First-principles data

crystal, space group, observed, functional, remark, result
hexagonal Cs2W3O9(TeO3), P63, -, "r²SCAN, Reuss's bound, as under hydrostatic pressure", -, incompressibility 46 GPa
half-Heusler HfPdSn, F-43m, -, DFT-LDA, -, heat of formation -0.78 eV atom⁻¹
rutile NiF2, P42/mnm, -, optB86b-vdW, in its own antiferromagnetic order, net spin moment 0.00 Bohr magnetons per atom
PrRu4P12, Im-3, -, r²SCAN+D3, -, cell volume per atom 15.3 A^3/atom
gamma-CuBr, F-43m, bulk modulus 38.7 GPa, "PET-OMat, Reuss's bound at 300 K, on a structure that the potential relaxed and DFT didn't", -, incompressibility 43 GPa
monoclinic Li2MoO3(TeO3), P21/c, -, DFT (PBEsol), -, unit-cell parameter a 5.339 angstrom; unit cell dimension b 13.046 angstrom; lattice constant c 8.418 angstrom; angle β between lattice vectors a and c 124.97 °
monoclinic Y2Mo4O15, P21/c, -, PBE0, -, heat of formation -2.46 eV atom⁻¹
orthorhombic NiSO4, Cmcm, volume 10.68 Å³/atom (diffraction), revPBE+D3, D3 may have made this false, cell volume per atom 10.8 A^3/atom
1T-FeI2, -, -, revPBE, it relaxed far from the starting structure, net spin moment 1.33 Bohr magnetons per atom
scheelite-type BaWO4, I41/a, -, rVV10, -, cell volume per atom 17.0 A^3/atom
UAs2, P4/nmm, volume 21.15 Å³/atom (diffraction), r²SCAN+D4, -, cell volume per atom 21.6 A^3/atom
zinc blende CdS, F-43m, volume 24.81 Å³/atom (diffraction), r²SCAN0, -, cell volume per atom 25.1 A^3/atom
antiferroelectric orthorhombic PbHfO3, -, -, DFT (PBE), -, heat of formation -2.50 eV atom⁻¹
GdFeO3-type YTiO3, -, "bulk modulus 163 GPa (GdFeO3-type perovskite, isothermal, from high-pressure compression)", "B3LYP, Reuss's bound, as under hydrostatic pressure", -, incompressibility 166 GPa
211 MAX phase V2AlC, -, "longitudinal speed of sound 7.989 km/s (polycrystal, ultrasonic speeds of sound), transverse speed of sound 4.913 km/s (polycrystal, ultrasonic speeds of sound), Debye temperature 696 K (polycrystal, from elastic constants, ultrasonic speeds of sound)", DFT (PBE), -, longitudinal sound speed 8.47 km/s; speed of sound (shear) 5.22 km/s; Debye characteristic temperature 748 K
A15 V3Ga, -, a = 4.816 Å (A15), BEEF-vdW, -, unit-cell parameter a 4.791 angstrom
orthorhombic Bi2S3, -, -, rVV10, -, elastic modulus C33 64.7 GPa; elastic modulus C44 29.9 GPa; elastic modulus C66 5.5 GPa
double perovskite Sr2YTaO6, -, -, BLYP, -, high-frequency dielectric constant 4.26
CdCl2-type CoCl2, -, volume 21.09 Å³/atom (diffraction), "PET-OMATPES (a learned potential that was trained on r²SCAN), at its own relaxed structure and not DFT's", -, cell volume per atom 21.8 A^3/atom
rock salt ThN, Fm-3m, "a = 5.159 Å (NaCl type, 298 K, melted, up to 1.2% oxygen impurity, Debye-Scherrer X-ray diffraction)", r²SCAN0, -, unit-cell parameter a 5.150 angstrom
cubic ThO2, Fm-3m, bulk modulus 195.3 GPa, PBE0, -, incompressibility 204 GPa
brucite (Mg(OH)2), -, "cohesive energy 2007 kJ/mol, or 4.16 eV per atom (standard enthalpy of atomization)", r²SCAN+rVV10, -, cohesive energy E_coh 4.35 eV atom⁻¹
spinel MnCr2S4, Fd-3m, "saturation moment per atom 0.186 μB (spinel, low temperature, canted Mn sublattice)", PBE+U, -, net spin moment 1.57 Bohr magnetons per atom
2-MnP4, P-1, "MnP4 (monoclinic 8-layer (8L), C2/c): band gap 0.28 eV (single crystal, thermal gap, twice the resistivity activation energy, resistivity vs temperature)", HSEsol, -, calculated VBM–CBM gap 1.56 eV